Calculated properties

r2SCAN+D4 predicts that 3R-S2W has a calculated energy band gap of 1.2 eV. In experiments on S2W (R3m), the optical gap is 2.07 eV (3R). HSE06 hybrid DFT gives LaLuO3 [Pnma, #62] a calculated energy band gap of 6.3 eV. Measurements on it find an optical gap of 5.6 eV (perovskite). HSE06 hybrid DFT gives CdClO3V [Pnma, #62] a calculated energy band gap of 4.1 eV. HSE06 hybrid DFT gives Pb8ZrTi7O32 [Fmm2] a calculated energy band gap of 2.6 eV. HSE06 hybrid DFT gives CdCu2GeSeTe3 [Cm, #8] a calculated energy band gap of 0.7 eV. r2SCAN meta-GGA predicts that Ba7O2Sb3 [I4/mmm, #139] has a calculated energy band gap of 0.0 eV. r2SCAN meta-GGA predicts that Au3Pd12Sb [P4/mmm, #123] has a calculated energy band gap of 0.0 eV. r2SCAN meta-GGA predicts that Al6HfTa [P4/mmm, #123] has a calculated energy band gap of 0.0 eV. DFT (PBEsol) predicts that Ho3GeSi4 [P-62c] (remark: 4f levels left out) has a calculated energy band gap of 0.0 eV. HSE06+D3 gives Bi2S3 [R-3m] a calculated energy band gap of 1.1 eV. Measurements on Bi2S3 (orthorhombic, Pnma) find a band gap of 1.25 eV. HSE06 hybrid DFT predicts that HfO3Sn [R-3, #148] has a calculated energy band gap of 3.0 eV. r2SCAN meta-GGA gives Ge2W [P6222, #180] a calculated energy band gap of 0.0 eV. r2SCAN meta-GGA gives CrHf16N16Sc7 [Fmmm, #69] a calculated energy band gap of 0.0 eV. HSE06+D3 predicts that S3TeZn4 [P-43m, #215] has a calculated energy band gap of 2.3 eV. r2SCAN0 gives F48Hf7Sn8V [I4/mmm, #139] a calculated energy band gap of 3.7 eV. HSE06 hybrid DFT gives ThOSe [P4/nmm] a calculated energy band gap of 1.6 eV. Experiment gives ThOSe (P4/nmm) a band gap of 1.65 eV (single crystal, single-crystal optical absorption). HSE06 hybrid DFT predicts that half-Heusler HfNiSn [F-43m] has a calculated energy band gap of 0.5 eV. Experiment gives HfNiSn (F-43m) a band gap of 0.22 eV (half-Heusler, approximate, undoped). r2SCAN meta-GGA gives Ag4Zr3 [I4/mmm, #139] a calculated energy band gap of 0.0 eV. r2SCAN meta-GGA gives Pt3Cu7 [C2/m] a calculated energy band gap of 0.0 eV. r2SCAN meta-GGA predicts that Na2HPO3·5H2O [Pmn21, #31] has a calculated energy band gap of 5.9 eV. r2SCAN meta-GGA gives K2Nb5O9 [P4/mmm, #123] a calculated energy band gap of 0.0 eV. HSE06 hybrid DFT predicts that MgF2 [Pbcn] has a calculated energy band gap of 9.7 eV. Measurements on MgF2 (P42/mnm) find a band gap of 12.4 eV (reflectance). HSE06 hybrid DFT predicts that MnAl2O4 spinel [Fd-3m] has a calculated energy band gap of 4.6 eV. HSE06 hybrid DFT predicts that Cd4STe3 [Pmm2, #25] has a calculated energy band gap of 1.4 eV. r2SCAN meta-GGA predicts that Li32O64Ta31W [Cm, #8] has a calculated energy band gap of 1.0 eV. HSE06 hybrid DFT gives O36TiY17Zr6 [P1, #1] a calculated energy band gap of 1.4 eV. HSE06 hybrid DFT predicts that Rb3S3Sb [P213, #198] has a calculated energy band gap of 3.5 eV. r2SCAN meta-GGA predicts that Bi12CoO20 [I23, #197] has a calculated energy band gap of 1.3 eV. an optimally tuned hybrid with spin-orbit coupling gives wolframite-type NbO4Sc a calculated energy band gap of 5.6 eV. Measurements on it find a band gap of 4.8 eV (monoclinic wolframite-type, powder, UV-vis diffuse reflectance). HSE06 hybrid DFT predicts that Tl2ZnSiTe4 [I-42m] has a calculated energy band gap of 1.0 eV. r2SCAN+rVV10 gives KNaSe [Pnma] a calculated energy band gap of 2.8 eV. r2SCANh predicts that Ca8HfO40Ti15 [Cm, #8] has a calculated energy band gap of 4.4 eV.